First-principles data

tellurium (#152) (-0.5% uniaxial strain along [0001]) was studied in GW (G0W0 from r2SCAN), where its calculated smallest direct gap equals 1.157 eV. When unstrained Te (P3121) is measured, the band gap is 0.34 eV (298 K).
Ba2SrSc (Pmmm) was studied in PET-MAD-S 1.6 (machine-learned potential) (remark: without LO-TO splitting), where its highest zone-center phonon frequency equals 112 cm-1.
Within HSE06+D3(BJ), AcMgGeBr (#166) (at 1 GPa) is found to have a calculated smallest direct gap of 1.495 eV.
dizirconium carbide (#164) was studied in r²SCAN, where its density of states within about 0.2 eV of the Fermi level equals 0.609 states/eV per atom and its mean Fermi velocity equals 3.282 10⁵ m/s.
W3V2N5 (#187) was studied in MS-PBEl, where its density of states within about 0.2 eV of the Fermi level equals 0.422 states/eV per atom.
Within r²SCAN, hafnium oxide (#12) (remark: without LO-TO splitting) is found to have a highest zone-center phonon frequency of 845 cm-1. As measured, HfO2 (P21/c) has a highest zone-centre phonon of 773 cm⁻¹ (Raman scattering).
BaPt2As2 (I4/mmm) was studied in HSE06, where its density of states within about 0.2 eV of the Fermi level equals 0.381 states/eV per atom.
Within r2SCAN+rVV10, Sn2ZrS5Se (#8) is found to have a lattice constant a of 13.64 Å, a lattice constant b of 3.682 Å, a lattice constant c of 8.833 Å, a density of 4.409 g/cm³, a mean distance to the nearest neighbour of 2.568 Å and a β of the conventional cell of 105.4 °.
Cd2RbBO3Cl2 (#155) was studied in r²SCAN, where its mean electron effective mass equals 0.53 m_e.
Within MS-PBEl, AuCd-type PtMo is found to have a calculated band gap of 0.00 eV.
RhBiI6 (#5) was studied in rVV10, where its lowest optical phonon at the zone centre (negative if imaginary) equals 19.76 cm⁻¹.
cubic zirconium nitride was studied in r2SCAN-L, where its density of states within about 0.2 eV of the Fermi level equals 0.344 states/eV per atom, its mean Fermi velocity equals 9.860 10⁵ m/s, its Drude plasma energy (mean over directions) equals 8.635 eV and its resistivity times mean free path, ρλ (mean over directions) equals 6.731 10⁻¹⁶ Ω m². Experimentally, ZrN (Fm-3m) has a plasma energy of 7.66 eV (film, 295 K, Drude-Lorentz fit to published optical spectra).
stannite Cu2HgGeS4 (I-42m) (+1% biaxial strain in the (110) plane) was studied in HSE06, where its volume equals 20.4 Å³/atom. Experiment gives unstrained Cu2HgGeS4 (I-42m) a volume of 19.84 Å³/atom (diffraction).
Within PET-MAD-S 1.6 (machine-learned potential), ZnMg7 (#225) is found to have a formation energy of 0.01 eV/atom.
Within HSE06, NiPtCo4 (#191) is found to have a calculated band gap of 0.00 eV.
Al2SiS (#122) (-1% uniaxial strain along [100]) was studied in PBEsol (remark: without LO-TO splitting), where its highest zone-center phonon frequency equals 468 cm-1.
Y2ZnGa3 (P3m1) was studied in r²SCAN, where its phonon-limited resistivity at 300 K equals 87.4 μΩ cm.
Within DD-RSH-CAM, RbCaSb (P4/nmm) is found to have a calculated band gap of 2.36 eV.
Within LDA, SnSeTe (#164) is found to have a density of states within about 0.2 eV of the Fermi level of 0.678 states/eV per atom.
Zn2Cu2Ca3P4 (#164) (-4.5% uniaxial strain along [0001]) was studied in HSE06, where its calculated band gap equals 0.80 eV.
In5Al7Ru4 (#8) was studied in r²SCAN, where its density equals 6.340 g/cm³, its mean distance to the nearest neighbour equals 2.555 Å, its lattice constant a equals 9.802 Å, its lattice constant b equals 9.718 Å, its lattice constant c equals 6.422 Å and its β of the conventional cell equals 91.53 °.
Within HSE06, Pb2HfGeO8 (#35) is found to have a calculated band gap of 1.76 eV.
ZnSr2Mg (#123) was studied in vdW-DF2, where its lowest optical phonon at the zone centre (negative if imaginary) equals 68.56 cm⁻¹.
WSSe (#164) (-1.6% biaxial strain in the (0001) plane) was studied in DD-r2SCANH, where its calculated band gap equals 1.38 eV. When WSSe (P3m1) is measured, the optical gap is 1.84 eV (film, 1 layer, photoluminescence band centre).